Computed values

FeNiP in Pm, +2% biaxial strain in the (010) plane, other dimensions held
functional: PBE
calculated Eg: 0.00 eV

MgGeN₂ in R3m, (0001)-plane biaxial strain: +1.6%, cell clamped out of plane
functional: BLYP
calculated Eg (direct): 0.175 eV
expt.: MgGeN2 (Pna21): band gap 4.28 eV (film, optical transmittance)

InGa2As2Sb in P3m1, -1.2% uniaxial strain along [1-100]
functional: PBEsol
strain energy: 0.998 meV per atom
uniaxial normal stress (compression negative): -0.948 GPa

K₂TaNbO₆ in Pm, (001)-plane biaxial strain: -2.25%, cell clamped out of plane
functional: PET-MAD-S 1.6 (machine-learned potential)
strain energy: 15.17 meV per atom
average in-plane stress (tensile positive): -9.127 GPa

D022 TiAl₃ in I4/mmm, uniaxial [110] strain of -2.4%
functional: WC
DOS within ~0.2 eV of EF: 0.415 states/eV per atom
mean carrier speed at the Fermi energy: 4.793 10⁵ m/s

W₃MoS₆Se₂ in Imm2
functional: PBE+D3(BJ)
E_form: -0.86 eV/atom

TiTaGe4 in F222
functional: PBEsol
average volume per atom: 15.7 Å^3/atom

LuAgPF in R3m, at 8 GPa
functional: PBE+D3(BJ)
average volume per atom: 15.2 Å^3/atom

ordered Sn₀.₅Si₀.₅O₂ in P2₁, uniaxial [100] strain of +2.4%
functional: PBEsol
hole effective mass (harmonic mean over directions): 4.474 m0
strain energy: 0.384 meV per atom
uniaxial normal stress (compression negative): 0.672 GPa

Li2TaNbO6 in R3, -1.6% biaxial strain in the (0001) plane
functional: LDA
hole effective mass (harmonic mean over directions): 2.198 m0
strain energy: 4.508 meV per atom
average in-plane stress (tensile positive): -4.074 GPa

Ni₄AgAuSn₂ in P4/mmm, biaxial ε∥ = +1.5%, (001) plane
functional: PBEsol
DOS within ~0.2 eV of EF: 0.581 states/eV per atom

Ti₂RhAl in P4/mmm
functional: PW91
DOS within ~0.2 eV of EF: 1.082 states/eV per atom
mean carrier speed at the Fermi energy: 3.278 10⁵ m/s

MnFeGe₄ in I422
functional: PBEsol
DOS within ~0.2 eV of EF: 0.536 states/eV per atom
spin polarization ratio near the Fermi energy: -22.32 %
largest local magnetic moment (spin contribution): 1.346 μ_B

ordered MoSe₀.₂₅S₁.₇₅ in Cm, biaxial ε∥ = +1.5%, (001) plane
functional: PBE+D3(BJ)
average volume per atom: 18.0 Å^3/atom

ordered Sn₀.₇₅Si₀.₂₅ in P4̄m2
functional: LDA
average volume per atom: 30.3 Å^3/atom

Ti₂AgCu in P4mm
functional: MACE-MPA-0 (machine-learned potential)
average volume per atom: 15.9 Å^3/atom

ordered GaTe₀.₅Se₀.₅ in P6₃mc, biaxial ε∥ = -3%, (0001) plane
functional: PET-MAD-S 1.6+D3(BJ) (machine-learned potential)
remark: without LO-TO splitting
highest Γ-point phonon frequency: 307 cm⁻¹

PbSrZr₂O₆ in I4̄2m
functional: PBE
calculated Eg: 3.37 eV

wurtzite Si₀.₅Ge₀.₅ in P6₃mc, ε = +2% along [11̄00], all other strain components zero
functional: GFN1-xTB (tight binding)
lowest optical phonon frequency at Γ (imaginary shown as negative): 63.89 cm⁻¹

wurtzite AlP in P63mc
functional: PBE
elastic tensor component C13: 41.04 GPa
elastic tensor component C33: 168.3 GPa
elastic tensor component C44: 37.50 GPa
Poisson's ratio (Voigt–Reuss–Hill average): 0.268
calculated Vickers hardness (empirical relation): 6.862 GPa
longitudinal sound speed in the polycrystalline material: 7.885 km/s
expt.: AlP (zincblende, F-43m): Vickers hardness 9.4 GPa

KBiCl₄, sheet
functional: PET-OMat-S (machine-learned potential)
lowest optical phonon frequency at Γ (imaginary shown as negative): 34.20 cm⁻¹

WSnS₄ in P6̄m2
functional: rVV10
remark: without LO-TO splitting
highest Γ-point phonon frequency: 387 cm⁻¹

Ge₂SbGaTe₅ in P3m1
functional: rev-vdW-DF2
E_form: -0.12 eV/atom

tetragonal ZrO₂, uniaxial [100] strain of +2%
functional: HSE06@PBE
calculated Eg (direct): 6.099 eV
expt.: ZrO2 (tetragonal, P42/nmc): smallest direct gap 5.87 eV (film, nanostructure, 5 nm layers in Al2O3 nanolaminate, Al2O3 absorption subtracted, optical transmission and reflection)

Ga5AlP6 in C222, -2.4% biaxial strain in the (001) plane
functional: PBEsol+D3(BJ)
calculated Eg (direct): 1.399 eV

ordered W₀.₅Mo₀.₅O₂ in Cmmm, ε = +1.5% along [010], all other strain components zero
functional: PBE
lowest optical phonon frequency at Γ (imaginary shown as negative): 155.0 cm⁻¹

IrO₂ in P4₂/mnm, uniaxial [110] strain of -2%
functional: PET-OMat-S (machine-learned potential)
average volume per atom: 10.8 Å^3/atom
expt.: unstrained IrO2 (P42/mnm): volume 10.68 Å³/atom (diffraction)

Ti2CS2 in I4/mmm, -1% biaxial strain in the (001) plane
functional: optB88-vdW
remark: doubtful
DOS within ~0.2 eV of EF: 0.223 states/eV per atom

TiWNi₂Si₄ in P2/m, at 4 GPa
functional: PBE
lattice parameter along the a axis: 4.485 Å
length of lattice vector b: 3.379 Å
c lattice constant: 6.915 Å
ρ_calc: 7.312 g cm⁻³
average nearest-neighbour interatomic distance: 2.401 Å
d_min(Ni–first shell): 2.336 Å

NiMn in P4/mmm, ε = +1.5% along [001], all other strain components zero
functional: PBE
magnetic moment per atom: 0.00 μB/atom

Ti₂VCN₂ in P3m1
functional: PET-OMAD-S (machine-learned potential)
bulk modulus B: 276 GPa

MgAg₃ in P6₃/mmc, cell parameters taken from MgCd₃
functional: PBEsol
remark: without LO-TO splitting
highest Γ-point phonon frequency: 180 cm⁻¹